First-principles data

We ran hybrid DFT (HSE06) on InGa4PAs4 in R3m, rhombohedral (at 4 GPa) and found that its calculated Eg is 1.22 eV.
When Mg3Al2SiO8 in Cm, monoclinic (+1% biaxial strain in the (010) plane) is calculated with DFT (r2SCAN), the calculated Eg is 4.27 eV.
When C16H11ClO in P1, triclinic is calculated with SevenNet-l3i5+D3(BJ) (machine-learned potential), the atomic volume is 9.8 Å^3/atom. Measurements on it find a volume of 10.22 Å³/atom (100 K, diffraction).
We ran DFT-PBEsol on Ba3SiAlSn2 in Imm2, orthorhombic and found that its electronic density of states near the Fermi level (within about 0.2 eV) is 0.528 states/eV per atom, its isotropic shear modulus μ (Hill approximation) is 20.85 GPa, its VRH Young's modulus is 52.35 GPa, its Voigt-Reuss-Hill Poisson ratio ν_VRH is 0.256, its longitudinal wave velocity of the polycrystalline aggregate is 3.546 km s⁻¹ and its transverse elastic wave velocity in the polycrystal is 2.032 km s⁻¹.
We ran GW (G0W0 from r2SCAN) on KPbGeO3F in P-6m2, hexagonal and found that its calculated Eg^dir is 5.198 eV.
When As2Te5 in C2/m, monoclinic (+2% biaxial strain in the (100) plane) is calculated with vdW-DF2, the electronic density of states near the Fermi level (within about 0.2 eV) is 0.145 states/eV per atom.
When La4SbP2Te in P2/m is calculated with hybrid DFT (HSE06), the atomic volume is 30.7 Å^3/atom.
When ScWN3 (scandium tungsten nitride) in R3c, rhombohedral is calculated with vdW-DF3-opt1, the calculated Eg^dir is 1.489 eV.
When NaAg2AlF6 (sodium silver aluminum fluoride) in Fm-3m, cubic (at 1.5 GPa) is calculated with GLLB-SC (remark: doubtful), the hole effective mass mh* harmonically averaged over directions is 2.171 m0.
We ran MACE-MPA-0 (machine-learned potential) on Zn3In2Se6 (zinc indium selenide) in R3, rhombohedral (+1.5% uniaxial strain along [11-20]) and found that its strain energy is 0.976 meV/atom and its uniaxial stress (+ tensile, − compressive) is 0.784 GPa.
We ran DFT-PBEsol on CsDyO2 (cesium dysprosium oxide) in R-3m, rhombohedral (on the lattice of RbDyO2) and found that its average electron speed at the Fermi level is 0.475 10⁵ m/s, its spin polarisation of the electronic states near the Fermi level is -99.95 % and its largest atomic spin magnetic moment is 4.806 μB.
We ran DFT (r2SCAN) on Pd2NiSn4 in R-3m (+3% uniaxial strain along [1-100]) and found that its atomic volume is 20.4 Å^3/atom.
When layered LiCrO2 in R-3m, rhombohedral (spins ferromagnetic) is calculated with DFT (r2SCAN) (remark: doubtful: it includes the strain energy of another functional's geometry), the formation energy is -2.44 eV/atom.
When intermetallic Mn3Ga4 in Immm, orthorhombic is calculated with DFT-PBEsol, the electronic density of states near the Fermi level (within about 0.2 eV) is 0.697 states/eV per atom, the spin polarisation of the electronic states near the Fermi level is -26.23 % and the largest atomic spin magnetic moment is 2.859 μB.
We ran TM on Ta3SnC4 (tantalum tin carbide) in Pm, monoclinic and found that its electronic density of states near the Fermi level (within about 0.2 eV) is 0.454 states/eV per atom.
We ran DFT (r2SCAN) on ScSe4 (scandium selenide) in P4/mcc, tetragonal and found that its calculated Eg is 0.00 eV.